According to rSCAN, TiGeSi₂O₈ (space group #156) (at 15 GPa) has a directionally averaged hole effective mass (harmonic mean) of 1.741 mₑ.
According to DFT-r2SCAN, a sheet of BN (remark: without LO-TO splitting) has a top zone-centre optical mode of 1362 cm-1.
As measured, unstrained CuCrS2 (rhombohedral, R-3m) has a = 3.482, c = 18.686 Å. According to DFT-PBEsol, copper chromium disulfide (space group #166) (uniaxially strained by -1% along [0001]) has a length of lattice vector a of 3.484 Å, a unit-cell edge length c of 20.08 Å, a density ρ of 4.239 g/cm^3, an average distance from each atom to its closest neighbor of 2.173 Å, a min. S–1NN distance of 2.109 Å and a first-shell S bond distance (max.) of 2.362 Å.
At the PET-OMat-S (machine-learned potential) level, ordered RuGe₀.₅Si₀.₅ (space group #11) shows a formation energy from the elements of -0.38 eV per atom.
According to MACE-MPA-0+D3(BJ) (machine-learned potential), ordered AlAs₀.₂₅P₀.₇₅ (space group #215) has a bulk modulus B0 of 100 GPa.
According to DFT-PBE, NbZr₂TiSi₈ (space group #25) has a formation energy from the elements of -0.57 eV per atom.
According to DFT-r2SCAN, ZnMn₃K₄F₁₂ (space group #229) has a calculated k-mesh bandgap (can be wider than the actual bandgap, values under 0.1 eV given as 0) of 2.52 eV.
According to DFT-PBE, In₄ZnMgO₈ (space group #216) has a formation energy from the elements of -1.70 eV per atom.
At the DFT-PBEsol level, Os₄RbCsO₁₂ (space group #119) (biaxially strained by -1% in the (001) plane) (remark: doubtful: the cells may differ in a second way, such as a distortion that only some of them made, so their differences needn't come from the stated change) shows a first-shell O bond distance (max.) of 1.921 Å.
According to PBE+D3(BJ), MoTiS₂Te₂ (space group #187) (biaxially strained by -0.75% in the (0001) plane) has a magnetic moment of 0.04 Bohr magnetons per atom.
As measured, CoNa5SO2 (P4/mmm) has a volume of 18.92 Å³/atom (diffraction). According to DFT-PBE, CoNa₅SO₂ (space group #123) has a volume per atom of 19.1 Å³/atom.
At the GFN1-xTB (tight binding) level, TiSi₄C₅ (space group #160) shows a bulk modulus B0 of 193 GPa.
Measurements on FeNi (alloy, Fm-3m) find a saturation moment per atom of 1.64 μB (magnetic induction). At the DFT-PBEsol level, L10 FeNi (space group #123) (relaxed from P4/mmm) shows a magnetic moment of 1.58 Bohr magnetons per atom.
In the lab, unstrained SiO2 (quartz, P3121) shows a static permittivity of 4.49 (293 K). At the DFT-PBEsol level, low quartz (silica) (uniaxially strained by +0.75% along [0001]) shows a static dielectric constant κ of 4.6.
According to DFT-PBEsol, AlCuAg (space group #156) (at 9 GPa) has a density of states within about 0.2 eV of the Fermi energy of 0.291 states/eV per atom and an avg. Fermi velocity vF of 9.156 10⁵ m/s.
According to DFT-PBE, NbKO₂S (space group #99) (biaxially strained by +1.5% in the (001) plane) has a volume per atom of 19.2 Å³/atom.
As measured, BaMn2As2 (I4/mmm) has an ordered moment of 3.9 μB (ThCr2Si2 type, for Mn). According to revTPSS, barium manganese arsenide (space group #139) has a largest atomic spin magnetic moment of 3.441 μ_B.
At the r2SCAN+D3(BJ) level, ordered In₀.₅Ga₀.₅S (space group #160) (same cell size and shape as InGaSe₂) shows a calculated Eg of 0.83 eV.
According to PBE+U, Mn₂NaK₂F₇ (space group #139) has a volume per atom of 16.1 Å³/atom.
According to DFT-PBEsol, Bi3Sb5 (space group R3m) (+0.75% biaxial strain in the (0001) plane) (remark: doubtful: the gap is so narrow that the bands may be crossed or inverted) has a calculated Eg (direct) of 0.102 eV.
According to SevenNet-l3i5 (machine-learned potential), CaPbTi2O5S (space group Amm2) has a formation energy from the elements of -2.47 eV per atom.
At the rev-vdW-DF2 level, PdPtSe₃S (space group #4) (+3% strain along the [010] axis, no transverse cell relaxation) shows an average distance from each atom to its closest neighbor of 2.386 Å, a min. Pd–1NN distance of 2.441 Å and a first-shell Pd bond distance (max.) of 2.482 Å.
At the PET-MAD-S 1.6 (machine-learned potential) level, Hg₂SnCdTe₄ (space group #47) shows a volume per atom of 29.3 Å³/atom.
At the DFT (LDA) level, NiPtCoFe (space group #99) shows a density of states within about 0.2 eV of the Fermi energy of 1.038 states/eV per atom, an avg. Fermi velocity vF of 2.418 10⁵ m/s, a spin polarization near EF of -56.36 % and a largest atomic spin magnetic moment of 2.715 μ_B.
At the WC level, Ga₅P₂Bi₃ (space group #44) (biaxially strained by -4.5% in the (100) plane) (remark: doubtful) shows a density of states within about 0.2 eV of the Fermi energy of 0.093 states/eV per atom.
According to DFT-r2SCAN, Ga8P3As5 (space group P2) (-0.75% uniaxial strain along [100]) has a first-shell P bond distance (max.) of 2.381 Å and a mean strain normal to the load axis of 0.164 %.
According to DFT-PBE, simple cubic bismuth (remark: doubtful) has an avg. Fermi velocity vF of 16.38 10⁵ m/s.
When unstrained Cs2O (R-3m) is measured, the volume is 33.10 Å³/atom (diffraction). At the DFT-PBEsol level, anti-CdCl2-type cesium oxide (biaxially strained by -0.75% in the (0001) plane) shows a volume per atom of 33.5 Å³/atom.
At the DFT-PBE level, ordered CdSe₀.₅Te₀.₅ (space group #156) (biaxially strained by +3% in the (0001) plane, cell otherwise fixed) (remark: without LO-TO splitting) shows a top zone-centre optical mode of 153 cm-1.
According to SevenNet-l3i5+D3(BJ) (machine-learned potential), NiSi₃P₄ (space group #121) (biaxially strained by -0.75% in the (110) plane) has a strain energy per atom of 0.692 meV atom⁻¹ and a ⟨σ∥⟩ (tension positive) of -0.870 GPa.
According to GW (G0W0@PBE), CuLi₂Sb (space group #216) has a calculated Eg of 0.77 eV.
At the PBEsol+SOC level, a 2D form of tantalum diselenide shows a WF of 5.44 eV.